DFT results

compound; symmetry; system; method; remark; result; observed
Li6SbAs; P4/nmm; 2 + 2 superlattice; PBEsol; doubtful; average electron effective mass 0.39 m_e; -
GaAl₂PAs₂; I4̄m2; -; PBEsol; -; "hole effective mass mh* harmonically averaged over directions 0.227 m_e; Voigt–Reuss–Hill shear modulus 42.71 GPa; VRH Young's modulus 107.9 GPa; C11 141.8 GPa; C12 30.58 GPa"; -
RbTaOI₃Br; P1; -; HSE06+D3(BJ); -; ΔEf -1.64 eV per atom; -
Rh₂PtGa; P4/mmm; -; PET-OMat-S (machine-learned potential); -; "Voigt–Reuss–Hill shear modulus 75.51 GPa; VRH Young's modulus 201.9 GPa; C11 277.9 GPa; C12 145.1 GPa; C13 189.2 GPa; C33 261.9 GPa"; -
Cd₄SnS₅; I4/mmm; at 1 GPa; r²SCAN; -; DOS within ~0.2 eV of EF 0.084 states/eV per atom; -
CaZr₂SO₈; Cmmm; -; HISS; without LO-TO splitting; top zone-centre optical mode 911 1/cm; -
SiS; Cmc2₁; -; PBEsol+D3(BJ); -; mean atomic volume 20.4 Å³ per atom; -
CuRh2; P-3m1; on the lattice of IrRh2; r²SCAN; -; "average nearest-neighbor distance ⟨dNN⟩ 2.696 angstrom; average Cu-site bond length (12 nearest neighbors) 2.696 angstrom"; -
Mg2Sc2MoWO8; C2/m; -0.75% uniaxial strain along [010]; r²SCAN; not the ground state; "maximum atom-resolved spin moment 1.592 μ_B; E_strain 0.457 meV per atom; uniaxial stress σ (positive in tension) -1.631 GPa"; -
Rb₂AuCuSe₂; C2/m; -; LDA; -; calculated band gap Eg 1.27 eV; -
Ge₂BiGaTe₅; Cm; -; r²SCAN; -; average electron effective mass 0.24 m_e; -
Cs₂ScInTe₄; C2; -; r²SCAN; -; hole effective mass mh* harmonically averaged over directions 1.149 m_e; -
NaAgN₂O₆; R3̄; -; HSE06+BSE; -; "binding energy of the lowest Q = 0 exciton 2.910 eV; E_opt (first bright exciton) 2.827 eV"; -
LiAgSc₂S₄; I4̄; -; PBEsol; -; "hole effective mass mh* harmonically averaged over directions 1.882 m_e; Voigt–Reuss–Hill shear modulus 9.58 GPa; VRH Young's modulus 26.96 GPa; C11 53.78 GPa; C12 42.47 GPa"; -
Y₄In₃GaSe₂; Pm; +0.8% uniaxial strain along [010]; r²SCAN; -; "a 7.516 angstrom; cell length b 4.374 angstrom; c-axis length 8.047 angstrom; crystallographic density Dx 6.122 g/cm3; average nearest-neighbor distance ⟨dNN⟩ 2.833 angstrom; shortest In nearest-neighbour distance 2.607 angstrom"; -
SiGe3O8; P-4; -; HISS; doubtful: it includes the strain energy of another functional's geometry; energy of mixing ΔE_mix (reference states: SiO₂ and GeO₂, both in space group I4̄2d) 6.878 meV per atom; -
Na₂PbBr₄; Cmmm; -; LDA; -; mean atomic volume 28.4 Å³ per atom; -
HfTe; P-6m2; -; WC; -; DOS within ~0.2 eV of EF 0.132 states/eV per atom; -
Sr₆Ca₂N₄Se; R3m; -; r²SCAN+D3(BJ)-ATM; -; calculated band gap Eg 0.47 eV; -
Gd₃CuAg₂O₆; C2/m; -; MACE-MPA-0 (machine-learned potential); -; "Voigt–Reuss–Hill shear modulus 30.36 GPa; VRH Young's modulus 83.13 GPa; maximum phonon frequency at Γ (simulation cell) 574.4 1/cm; energy of mixing ΔE_mix (reference states: GdCuO₂ and GdAgO₂, both in space group R3̄m) 14.39 meV per atom; Poisson's ratio (Voigt–Reuss–Hill average) 0.369; isotropic aggregate VP 4.646 km s⁻¹"; -
BiSI; C2/m; -; HSE06+D3(BJ); -; mean atomic volume 29.0 Å³ per atom; BiSI (Pnma): volume = 29.62 Å³/atom (diffraction)
wurtzite BeO; P63mc; -; r²SCAN; -; "C44 146.4 GPa; Poisson's ratio (Voigt–Reuss–Hill average) 0.202; isotropic aggregate VP 12.08 km s⁻¹; S-wave velocity of the polycrystalline material 7.380 km s⁻¹; Debye characteristic temperature from elastic data 1276 K"; C44 = 152 GPa (wurtzite (bromellite), measured values adjusted to 0 K), Poisson's ratio = 0.26 (ceramic, 99.5% BeO), longitudinal speed of sound = 12.4 km/s, transverse speed of sound = 7.03 km/s (ceramic, Thermalox grade, sample density 2.84 g/cm3), Debye temperature = 1173 K (approximate)
Ga₃BAsSb₂P; Pm; -; r²SCAN; -; lowest zone-center optical phonon frequency (negative if imaginary) 52.11 1/cm; -
AgTlInAlF6; F-43m; -; PBEsol; doubtful: the cell and its end members may not have kept one structure; energy of mixing ΔE_mix (reference states: AgTl₂AlF₆ and AgIn₂AlF₆, both in space group Fm3̄m) -0.077 meV per atom; -
Cu₂Zn₃; P3̄m1; on the lattice of Cu2Al3; r²SCAN; -; "average nearest-neighbor distance ⟨dNN⟩ 2.474 angstrom; average distance from the Zn site to its first coordination shell 2.672 angstrom"; -
NiCoGe₂Si₂; R3m; -; r²SCAN; -; "phonon-limited basal-plane resistivity at 300 K 9.094 micro-ohm cm; phonon-limited resistivity along the c axis at 300 K 9.687 micro-ohm cm; total EPC strength λ 0.248; 300 K electron mean free path 18.14 nm"; -
CuScAl₄O₈; R3m; -; r²SCAN+D3(BJ); doubtful; hole effective mass mh* harmonically averaged over directions 5.921 m_e; -
B2NP; P3m1; +2% biaxial strain in the (10-10) plane; PBEsol; -; lowest zone-center optical phonon frequency (negative if imaginary) 272.9 1/cm; -
BaCoF6; R-3m; -; WC; doubtful: it includes the strain energy of another functional's geometry; ΔEf -2.52 eV per atom; -
AlGa₄NPAs₃; Cm; -; PET-OMat-S (machine-learned potential); -; "Voigt–Reuss–Hill shear modulus 46.97 GPa; VRH Young's modulus 116.1 GPa; maximum phonon frequency at Γ (simulation cell) 533.7 1/cm; energy of mixing ΔE_mix (reference states: Ga₅NPAs₃ and Al₅NPAs₃, both in space group Cm) 25.62 meV per atom; Poisson's ratio (Voigt–Reuss–Hill average) 0.235; HV (empirical estimate) 7.093 GPa"; -
NbRu2In; Fm-3m; on the lattice of HfRu2In; r²SCAN; -; "average nearest-neighbor distance ⟨dNN⟩ 2.781 angstrom; average Nb-site bond length (8 nearest neighbors) 2.781 angstrom"; -
Ba₂MnO₃; Immm; on the lattice of Sr2MnO3; PBEsol+U; -; "DOS within ~0.2 eV of EF 0.129 states/eV per atom; spin polarization near EF -5.16 %; maximum atom-resolved spin moment 3.647 μ_B"; -